DFT results

## rosiaite (lead metaantimonate)
PBEsol results
remark: doubtful: two programs disagree under PBEsol
refractive index difference ne − no: -0.052

## B2CS in R3m
HSE06@PBE results
calculated smallest direct gap: 4.050 eV

## GaAl2N3 in Immm
GW (G₀W₀@PBE) results
calculated smallest direct gap: 3.986 eV
observed: GaAl2N3 (alloy, P63mc): band gap 4.87 eV (film, optical transmittance and reflectance)

## TiCo2Al in P4/mmm, -1.6% uniaxial strain along [001]
PBE results
calculated band gap Eg: 0.00 eV

## RbTl2Bi in Fm-3m
SevenNet-0 (machine-learned potential) results
atomic volume: 35.4 Å³ per atom

## Pb7SnS4Se4 in Cmmm
PBEsol results
maximum distance from Pb to its first-shell neighbors: 3.017 Å

## Mg4ZnO5 in I4/m
r2SCAN results
atomic volume: 9.4 Å³ per atom

## In3GaNAs3 in Pmm2
PBEsol results
GH: 28.47 GPa
polycrystalline Young's modulus (Hill): 75.25 GPa
Hill-averaged Poisson ratio: 0.321
empirically estimated Vickers hardness: 4.300 GPa
polycrystalline longitudinal elastic wave velocity vl: 4.290 km s⁻¹
isotropic aggregate VS: 2.201 km s⁻¹

## NiCoAl2 in P4/mmm, on the lattice of RuCoAl2
r2SCAN results
density of states within about 0.2 eV of the Fermi energy: 0.347 states/eV per atom
average vF: 6.296 10⁵ m/s
spin polarization near the Fermi level: 13.18 %
largest on-site spin moment: 0.850 μB

## WMoRu6 in P-6m2
MACE-MPA-0 (machine-learned potential) results
bulk elastic modulus: 323 GPa

## HfCo6Ge4Si2 in P-6m2
r2SCAN results
atomic volume: 12.4 Å³ per atom

## magnesium antimonide in P-3m1, -0.5% biaxial strain in the (11-20) plane
r2SCAN results
strain-induced change in total energy: 0.349 meV per atom
average in-plane stress (tensile positive): -0.419 GPa